Computed values

- MgCd3Se4 in Amm2: DFT (PBE) density 4.839 g/cm³, mean distance to the nearest neighbour 2.642 Å, lattice constant a 4.354 Å, lattice constant b 8.695 Å, lattice constant c 12.28 Å, mean distance from the Se site to its 4 nearest neighbours 2.663 Å
- antiperovskite Co₃InN: DFT (PBEsol) density 9.310 g/cm³, mean distance to the nearest neighbour 2.053 Å, lattice constant a 3.792 Å, mean distance from the In site to its 12 nearest neighbours 2.681 Å; vs measured: a = 3.854 Å (powder diffraction)
- NbMoCo6 in P-6m2: DFT (PBE) density 9.600 g/cm³, mean distance to the nearest neighbour 2.490 Å, lattice constant a 5.131 Å, lattice constant c 4.115 Å, mean distance from the Nb site to its 12 nearest neighbours 2.573 Å
- Al1 In2 N2 Sb1 in Imm2: DFT (PBEsol) density 5.976 g/cm³, mean distance to the nearest neighbour 2.162 Å, lattice constant a 3.349 Å, lattice constant b 3.958 Å, lattice constant c 17.04 Å, mean distance from the N site to its 4 nearest neighbours 2.140 Å